DFT results

| Formula | Space group | System | Functional | Remark | Result | measured |
|---|---|---|---|---|---|---|
| yttrium zirconium phosphide YZrP2 | No. 166 | - | r²SCAN+SOC | - | ΔH_f -1.71 eV atom⁻¹ | - |
| CN2OS2 | No. 19 | - | PBEsol+D3 | doubtful: it relaxed to a cell whose proportions differ from the given one's by over 8% | calculated lowest direct bandgap 2.116 eV | - |
| BaNiBr6 | R-3m | - | HSE06 | - | ΔH_f -1.08 eV atom⁻¹ | - |
| LiLuOS | No. 129 | - | mTASK | doubtful | reciprocal of the direction-averaged inverse hole effective mass 0.756 m₀ | - |
| intermetallic Sr2MgAg | No. 99 | - | rVV10 | - | D(E) averaged from about 0.2 eV below to about 0.2 eV above E_F 0.523 states/eV per atom; average v_F 4.729 10⁵ m/s | - |
| Zr3AlC2N2 | No. 156 | - | AM05 | - | D(E) averaged from about 0.2 eV below to about 0.2 eV above E_F 0.240 states/eV per atom | - |
| pyrite-type SiN2 | - | (001) plane strained biaxially by +1.2% | PBE0 | - | calculated VBM–CBM gap 7.35 eV | - |
| VMoSe3Te | No. 156 | lattice parameters set to TaMoSe3Te values | vdW-DF2 | - | D(E) averaged from about 0.2 eV below to about 0.2 eV above E_F 0.243 states/eV per atom; spin polarization ratio near the Fermi energy 27.21 %; maximum local spin moment 1.143 Bohr magnetons | - |
| LaZnAsO | No. 166 | - | PBEsol | - | stiffness matrix element C13 51.02 GPa; stiffness matrix element C33 162.7 GPa; stiffness matrix element C44 36.03 GPa; ν (Hill average) 0.287; isotropic aggregate V_P 4.855 km/s; polycrystalline transverse sound velocity 2.654 km/s | - |
| VNi | P21/m | +1.6% uniaxial strain along [010] | SevenNet-l3i5 (machine-learned potential) | - | lowest zone-centre optic mode frequency (negative when imaginary) 101.3 1/cm | - |
| Li2ZnIn2Se4S | Cm | - | r2SCAN | - | ε_s 8.8 | - |
| orthorhombic SiS2 | Ibam | - | r²SCAN+D3(BJ) | - | mean atomic volume 24.1 Å3/atom | volume = 24.65 Å³/atom (diffraction) |
| Nb2V2CN3 | Pm | - | HSE06 | - | calculated VBM–CBM gap 0.00 eV | - |
| Ga2S2Te | No. 109 | (110) plane strained biaxially by +0.75% | MACE-MPA-0 (machine-learned potential) | - | ΔE vs. the undeformed cell 0.487 meV/atom; average in-plane normal stress (+ tensile, − compressive) 0.372 GPa | - |
| Ga2AlBP4 | No. 160 | -2.25% biaxial strain in (11-20), no Poisson relaxation | r2SCAN | without LO-TO splitting | highest phonon wavenumber at q = 0 (without LO–TO splitting) 758 1/cm | - |
| PdPtNi2GeSi | No. 99 | - | mBEEF | - | mean atomic volume 12.7 Å3/atom | - |
| intermetallic CoNi2Ag | No. 166 | - | r2SCAN | - | lowest zone-centre optic mode frequency (negative when imaginary) 64.81 1/cm | - |
| Ag2SbAlSe4 | No. 82 | - | PBEsol+D3(BJ) | - | lowest zone-centre optic mode frequency (negative when imaginary) -28.45 1/cm | - |
| PtNi2Co3 | P4/mmm | - | r2SCAN | without LO-TO splitting | highest phonon wavenumber at q = 0 (without LO–TO splitting) 266 1/cm | - |
| intermetallic Hf3Rh6Zn2Ga | No. 71 | - | optB88-vdW | - | mean atomic volume 15.5 Å3/atom | - |
| intermetallic LiBeZrAu | No. 216 | - | HSE06 | - | calculated lowest direct bandgap 1.339 eV | - |
| RhPtZnIn | Pmmm | - | PET-MAD-S 1.6 (machine-learned potential) | - | Hill-averaged shear modulus G_H 59.25 GPa; VRH-averaged elastic modulus E 157.9 GPa; ν (Hill average) 0.333; isotropic aggregate V_P 4.279 km/s; polycrystalline transverse sound velocity 2.143 km/s; Debye temperature (elastic) 287.7 K | - |
| intermetallic Fe4Ir | No. 87 | +2% [110] uniaxial strain | HSE06 | - | mean atomic volume 13.0 Å3/atom | - |
| intermetallic Nb2TaMo3 | No. 99 | - | PET-OMat-S (machine-learned potential) | - | ΔH_f -0.10 eV atom⁻¹ | - |